First-principles data

Crystal & Space group & Case & Functional & Volume [Å³/atom] & expt. \\
\hline
trigonal Ba3Sm2WO9 & P-3m1 & - & r2SCAN & 16.3 & - \\
CaAc3 & P63/mmc & - & r2SCAN & 45.3 & - \\
Heusler Co2VSn & - & spin-restricted & r2SCAN & 13.1 & Co2VSn (Fm-3m): volume = 13.46 Å³/atom (diffraction) \\
tetragonal ZrVN & P4/nmm & - & r2SCAN & 12.7 & - \\
orthorhombic Ba2CrN3 & Cmce & - & r2SCAN & 18.0 & - \\
cubic CrZr31N32 & Pm-3m & - & PBEsol & 11.7 & - \\
monoclinic Sc5SiTe5 & Cm & - & r2SCAN & 26.6 & - \\
pyroxene CaMnGe2O6 & - & - & r2SCAN+U & 12.4 & - \\
BeSnP2 & I-42d & - & HSE06+D3 & 18.9 & - \\
monoclinic silver fluosilicate (Ag2SiF6) & C2/m & - & r2SCAN+rVV10 & 12.3 & - \\
tetragonal Th2Cu & I4/mcm & - & r2SCAN+rVV10 & 25.0 & volume = 26.00 Å³/atom (diffraction) \\
monoclinic In15WSe16S8 & Cm & - & r2SCAN+rVV10 & 32.7 & - \\
hexagonal Nb2SnB & P63/mmc & - & r2SCAN & 16.4 & - \\
hexagonal Zr5Sb3 & P63/mcm & - & r2SCAN & 22.6 & - \\
rhombohedral Na2GeTeO6 & R3 & - & HSE06 & 12.1 & Na2GeTeO6 (P-31c): volume = 11.96 Å³/atom (diffraction) \\
monoclinic Mg7Zn16GeS24 & Pm & spin-restricted & r2SCANh & 20.8 & - \\
LaAg2Al2 & P4/nmm & - & r2SCAN & 21.3 & - \\
tetragonal Ta6ReAu & P4/mmm & - & r2SCAN+rVV10 & 17.3 & - \\
tetragonal Ba4ZrO6 & I4/mmm & - & r2SCAN & 18.9 & - \\
monoclinic Co16Ru47Zn & Cm & - & r2SCAN & 12.8 & - \\
NaSrHfSbO6 & F-43m & - & HSE06 & 12.9 & - \\
tetragonal lead zirconate titanate 50/50 (Pb2ZrTiO6) & I4mm & - & HSE06 & 13.6 & - \\
monoclinic cadmium tetraphosphide (CdP4) & P21/c & - & r2SCAN+rVV10 & 20.4 & volume = 20.67 Å³/atom (diffraction) \\
Ba2ZnUO6 & Fm-3m & - & r2SCAN+rVV10 & 14.6 & - \\
CrF3 & R-3c & - & r2SCAN+U & 11.6 & - \\
ZrCo4Ga3 & R-3m & - & r2SCAN & 12.8 & - \\
tetragonal LaCoGeN & P4/nmm & - & r2SCAN & 18.2 & - \\
Nb3S4 & P63/m & - & r2SCAN & 19.5 & - \\
rhombohedral BiSb3Se6 & R3m & - & HSE06+D3 & 26.0 & - \\
monoclinic SrErF5 & C2/c & - & r2SCAN+rVV10 & 13.1 & - \\
tetragonal Sr15CdSn16O48 & I-42m & - & HSE06 & 13.1 & - \\
rhombohedral Mn3Pd5Sn2 & R-3m & - & r2SCAN & 16.1 & - \\